Simulation summary

AlNi₂Ti₃ in P4/mmm / GGA-PBEsol / density of states within about 0.4 eV of the Fermi level 1.102 states/eV per atom
SnHgS2 in R-3m, (11-20) surface, 3.6 Å film / HSE06 hybrid DFT / ionization potential 5.9 eV
rubidium iodate(110) in Pmn2₁, 10.9 Å film / DFT-LDA / calculated smallest direct gap 3.326 eV [expt.: bulk RbIO3 (R3m): optical gap = 4.0 eV (at an unstated temperature)]
BiAs₃Se₃O₄ in Amm2 / r2SCAN meta-GGA / density 6.427 g/cm³ / mean distance to the nearest neighbour 2.213 Å / lattice constant a 7.998 Å / lattice constant b 3.610 Å / lattice constant c 13.15 Å / mean distance from Bi to its 4 nearest neighbours 2.315 Å
Ba4Sr8Mg3In in I4mm / GGA-PBEsol (remark: doubtful) / energy of mixing from BaSr2Mg and BaSr2In in the P4mm structure -5.193 meV/atom
CuCoRu₂ in P-6m2 / HSEsol / calculated band gap 0.0 eV
Sn₃Si₂ in Imma, neutral point defect Sn_Si (site 1 of 2), 30-atom cell, Sn-rich / r2SCAN meta-GGA / defect formation energy 0.1 eV
FeAuZn in P4/nmm, (110) surface, 8.3 Å film / SevenNet-l3i5 (machine-learned potential) / surface energy 1.0 J/m²
FeRuSrO₆(11-20) in P312, 10.1 Å film / WC (remark: doubtful) / work function 5.4 eV
YAsS(010) in Pnma, 3.8 Å film / GGA-PBEsol / surface energy 0.7 J/m²
Al₇NiCo₄Pt₂ in Pm / TPSS (remark: doubtful: it includes the strain energy of another functional's geometry) / energy of mixing from Pt2Ni5Al7 and Pt2Co5Al7 in the P2/m structure 2.042 meV/atom
KTeOF₃ in P2₁, point defect In_Te, 25% In / sX-LDA / calculated gap between filled and empty levels 4.301 eV / net spin moment of the cell 1 μB / largest spin moment on one atom 0.867 μB